First-principles data

| formula | space group | system | functional | remark | result | measured |
|---|---|---|---|---|---|---|
| V5Se2 | I4/mmm | - | PBEsol+DMFT | - | calculated band gap 0.00 eV | - |
| Be<sub>4</sub>Zn<sub>2</sub>Se<sub>5</sub>Te | P3m1, No. 156 | - | GW (G₀W₀@HSE06) | - | calculated smallest direct gap 3.469 eV | - |
| AlZrSc5Sn | Amm2 | - | MACE-MPA-0 (machine-learned potential) | - | VRH shear modulus G 45.32 GPa; Hill Young's modulus E<sub>H</sub> 111.2 GPa; Poisson's ratio (Hill) 0.227; longitudinal sound speed in the polycrystalline material 5.434 km/s; S-wave velocity of the polycrystalline material 3.230 km/s; Debye temperature Θ<sub>D</sub> from the average sound velocity 379.7 K | - |
| GeCl<sub>2</sub>F | I4/mmm, No. 139 | - | DFT (r2SCAN) | - | cell volume per atom 24.0 Å3/atom | - |
| Hf2Pt3SSe9 | Cm | - | rMS-RPBEl | - | electron effective mass 0.63 m_0 | - |
| Sr<sub>2</sub>PtAl | R3m, No. 160 | (0001)-plane biaxial strain: +1.2% | DFT (r2SCAN) | - | electronic DOS in a window of about ±0.2 eV centered on the Fermi energy 0.803 states/eV per atom; mean Fermi speed 4.457 10⁵ m/s; strain energy 2.492 meV/atom; mean in-plane stress (negative in compression) 0.842 GPa | - |
| GaAl<sub>2</sub>N<sub>3</sub> | Amm2, No. 38 | constrained to the InAl<sub>2</sub>N<sub>3</sub> lattice | hybrid DFT (HSE06) | - | calculated band gap 2.62 eV | GaAl2N3 (alloy, P63mc): band gap 4.87 eV (film, optical transmittance and reflectance) |
| H<sub>4</sub>NiO<sub>2</sub>F<sub>2</sub> | C2/m, No. 12 | - | MS-PBEl | - | energy at which optical absorption first reaches 10 per micrometre 6.253 eV; optical reflectance for 589 nm light 4.852 %; RI at 589 nm 1.565; 589 nm extinction coefficient 0.000; RI at 193 nm 1.925; 193 nm extinction coefficient 0.270 | - |
| Na<sub>2</sub>SnCl<sub>4</sub> | Cmmm, No. 65 | - | DFT (PBEsol) | without LO-TO splitting | top zone-centre optical mode 205 cm-1 | - |
| dry ice (CO<sub>2</sub>) | - | external pressure of 6 GPa | G0W0+BSE | - | binding energy of the lowest zero-momentum exciton 4.116 eV; n<sub>BSE</sub>(589 nm) 1.555 | CO2 (solid, Pa-3) at ambient pressure: refractive index 1.41 (at 589 nm) |
| Pb<sub>7</sub>S<sub>6</sub>Se | R-3, No. 148 | - | PET-MAD-S 1.6 (machine-learned potential) | - | C<sub>44</sub> 41.52 GPa; Poisson's ratio (Hill) 0.292; longitudinal sound speed in the polycrystalline material 3.465 km/s; S-wave velocity of the polycrystalline material 1.878 km/s; Debye temperature Θ<sub>D</sub> from the average sound velocity 207.6 K | - |
| BaPt<sub>4</sub>O<sub>8</sub> | R-3m, No. 166 | - | hybrid DFT (HSE06) | doubtful: a missing or small moment may come from starting with too little spin, or none | calculated band gap 0.00 eV | - |